Simulation summary

According to Tersoff (force field), SiGe in P6̄m2 (-0.5% biaxial strain in the (10-10) plane) has an energy relative to the unstrained structure of 0.627 meV/atom and a ⟨σ_∥⟩ (tension positive) of -0.949 GPa.
At the r²SCAN level, V₂Hf₂CN₃ in C2/m (+1% biaxial strain in the (100) plane) shows a N(E) within ~0.2 eV of E_F of 0.513 states/eV per atom, an energy relative to the unstrained structure of 3.538 meV/atom and a ⟨σ_∥⟩ (tension positive) of 5.289 GPa.
At the GGA-PBEsol level, FeCoNiPt intermetallic in P4/mmm (on the lattice of FePdNiPt) shows a nearest-neighbor distance averaged over all atoms of 2.585 Å and an average nearest-neighbor distance at the 12-coordinate Co site of 2.644 Å.
When KCl (Fm-3m) is measured, the volume is 31.15 Å³/atom (diffraction). At the PET-OMat-S (machine-learned potential) level, potassium chloride shows a cell volume per atom of 32.5 Å³/atom.
At the GGA-PBE level, In4Al4P4Sb3As in R3m (+1% biaxial strain in the (0001) plane, other dimensions held) (remark: doubtful: the gap is so narrow that the bands may be crossed or inverted) shows a theoretical smallest direct gap of 0.145 eV.
When unstrained GaP (F-43m) is measured, the band gap is 2.26 eV (approximate). At the PBE0@PBE level, gallium phosphide (-1% uniaxial strain along [110]) shows a theoretical VBM–CBM gap of 2.81 eV.
According to PET-OMAD-S (machine-learned potential), Ge₂SeTe in R3̄m has an E_f of -0.16 eV per atom.
At the LDA level, TiNbAl₆ intermetallic in C2/m (+2% biaxial strain in the (100) plane) shows a unit-cell edge length a of 9.304 Å, a cell length b of 3.862 Å, a length of lattice vector c of 7.731 Å, a density of 3.981 g/cm3, a nearest-neighbor distance averaged over all atoms of 2.728 Å and a minimum first-shell coordination distance d_min of Ti of 2.720 Å.
According to r²SCAN, barium titanium niobium oxide (Ba₂TiNbO₆) in Fm3̄m (remark: doubtful: it includes the strain energy of another functional's geometry) has an E_f of -3.30 eV per atom.
According to r²SCAN, Sn₂C₅Si in R3m has a density of 5.441 g/cm3, a nearest-neighbor distance averaged over all atoms of 1.776 Å, a unit-cell edge length a of 3.247 Å, a length of lattice vector c of 32.65 Å and an average nearest-neighbor distance at the 4-coordinate C site of 1.925 Å.
At the GGA-PBE level, RuCuAl₄ intermetallic in I422 shows an E_f of -0.31 eV per atom.
As measured, unstrained PbSiO3 (monoclinic, P2/c) has a density of 6.49 g/cm³ (293 K). According to GGA-PBE, lead metasilicate in Pm3̄m (+0.8% biaxial strain in the (111) plane) has a unit-cell edge length a of 3.764 Å, a density of 8.820 g/cm3, a nearest-neighbor distance averaged over all atoms of 2.036 Å, a minimum first-shell coordination distance d_min of Pb of 2.653 Å, a maximum first-shell Pb–neighbour separation r_max of 2.671 Å and a strain along the (111) plane normal of -0.231 %.